Calculated properties

| compound | space group | case | theory | volume [Å³/atom] | measured |
|---|---|---|---|---|---|
| ZrSPo | No. 62 | uniaxial [100] strain of +1% | r2SCAN+D3(BJ) | 28.5 | - |
| In₂Ga₃As₄Sb | No. 119 | uniaxial [100] strain of +1% | DFT-PBEsol | 26.1 | - |
| PtNi4 | I4/mmm | - | r2SCAN+rVV10 | 11.5 | - |
| C₁₈H₄Cl₄N₄S₄ | No. 2 | pressure: 0.5 GPa | r2SCAN+D3(BJ) | 13.0 | C18H4Cl4N4S4 (P-1) at ambient pressure: volume = 13.47 Å³/atom (93 K, diffraction) |
| BaSn₂Te₃ | No. 164 | ordered P3m1 structure with 33% unlike-atom pairs | DFT-PBEsol | 34.7 | - |
| Pb₂ScBiSn₂O₉ | No. 65 | - | DFT-PBEsol | 13.5 | - |
| PbHg3SeTe3 | Pmm2 | - | PET-OMat-S+D3(BJ) (machine-learned potential) | 36.5 | - |
| LiBiO₂ | No. 11 | - | PBEsol+D3(BJ) | 13.9 | LiBiO2 (Ibam): volume = 14.51 Å³/atom (diffraction) |
| C15 ZrZn2 | Fd-3m | - | MACE-MPA-0 (machine-learned potential) | 16.7 | volume = 16.86 Å³/atom (diffraction) |
| NaTaF₆ | No. 225 | under biaxial strain of +3% in the (111) plane | PET-OMat-S+D3(BJ) (machine-learned potential) | 18.9 | - |
| BaSrMnO₄ | No. 107 | - | DFT-HSE06 | 13.6 | - |
| IrAlO₄ | No. 109 | - | MACE-MPA-0 (machine-learned potential) | 10.1 | - |